Computed values

Within PBE0@PBE, α-Sr3P2O8 (R-3m, No. 166) (under uniaxial strain of +2% in the [11-20] direction, other dimensions fixed) is found to have a theoretical smallest direct gap of 8.255 eV.
zinc-blende gallium nitride (F-43m, No. 216) (+1% equibiaxial strain in (110)) was studied in HSE06@PBE, where its theoretical smallest direct gap equals 2.840 eV. Experimentally, unstrained GaN (zincblende, F-43m) has a band gap of 3.3 eV (low temperature).
Within DFT (PBEsol), BaCdAs2O7 (P-1, No. 2) (+3% biaxial strain parallel to (001), zero out-of-plane strain) is found to have a theoretical smallest direct gap of 2.574 eV.
Within DFT (PBE), Ruddlesden-Popper strontium orthotitanate is found to have a theoretical smallest direct gap of 2.140 eV.
Mg3SeTe2 (Imm2, No. 44) was studied in HSE06@PBE, where its theoretical smallest direct gap equals 2.971 eV.
Within PBEsol+D3(BJ), a nanosheet of antimony telluride (Sb2Te3) (remark: doubtful: the k-points may have missed a band edge, or a crossing of bands) is found to have a theoretical smallest direct gap of 0.936 eV.
Within PBE0@PBE, ordered MoS0.25Se1.75 (Pm, No. 6) (under uniaxial strain of +2% in the [100] direction, other dimensions fixed) is found to have a theoretical smallest direct gap of 2.374 eV.
Within PBEsol+D3(BJ), Al2Ga6Te3Se3S2 (Pm, No. 6) is found to have a theoretical smallest direct gap of 0.826 eV.
Within PBE0@PBE, ordered Mg0.25Zn0.75Se (Pm, No. 6) is found to have a theoretical smallest direct gap of 3.305 eV.
Within GW (G0W0 from LDA), rock-salt sodium iodide is found to have a theoretical smallest direct gap of 5.565 eV. In the lab, it shows a band gap of 5.8 eV.
Within DFT (PBE), HfSnO4 (Cmmm, No. 65) (-0.5% uniaxial deformation along [010]) is found to have a theoretical smallest direct gap of 2.165 eV.
Within r2SCAN meta-GGA, K3BrI2 (P4/mmm) is found to have a theoretical smallest direct gap of 4.316 eV.
AlGaSb2 (P-4m2) was studied in HSE06@PBE, where its theoretical smallest direct gap equals 1.274 eV.
ordered Ge0.5Si0.5N (R3m, No. 160) (+2% equibiaxial strain in (0001)) was studied in DFT-LDA, where its theoretical smallest direct gap equals 2.174 eV.
Within WC, SrVN2 (P21/c) is found to have a theoretical smallest direct gap of 0.265 eV.
InAlO3 (R32) was studied in r2SCAN meta-GGA, where its theoretical smallest direct gap equals 3.545 eV.
Within HSE06@PBE, Li4PCl (R-3m, No. 166) is found to have a theoretical smallest direct gap of 1.476 eV.
SrHfC3N6 (R3, No. 146) (shear strain of +2.25% between the [0001] and [1-100] directions) was studied in PBE0@PBE, where its theoretical smallest direct gap equals 5.778 eV.
Within DFT (PBEsol), a nanosheet of BiSbSe3 (biaxial in-plane strain ε = +2.25%) is found to have a theoretical smallest direct gap of 0.941 eV.
Sc5InN6 (P2/m, No. 10) was studied in HSE06 hybrid DFT, where its theoretical smallest direct gap equals 1.549 eV.
silica (SiO2) (Pna21, No. 33) was studied in HSE06 hybrid DFT, where its theoretical smallest direct gap equals 7.446 eV. Experiment gives SiO2 (P42/mnm) an optical gap of 8.75 eV (single crystal, 290 K, optical absorption threshold).
2H-tungsten diselenide was studied in PBE0, where its theoretical smallest direct gap equals 2.854 eV. Measurements on it find a smallest direct gap of 1.69 eV (0 K, reflectance of the A exciton).
Within HSE06 hybrid DFT, silicon-I is found to have a theoretical smallest direct gap of 3.318 eV. Measurements on Si (Fd-3m) find a smallest direct gap of 3.35 eV (crystalline silicon, E0' transition).
ordered Cd0.5Zn0.5Cl2 (C2/m, No. 12) (+2.4% biaxial strain parallel to (100), zero out-of-plane strain) was studied in HSE06@PBE, where its theoretical smallest direct gap equals 4.920 eV.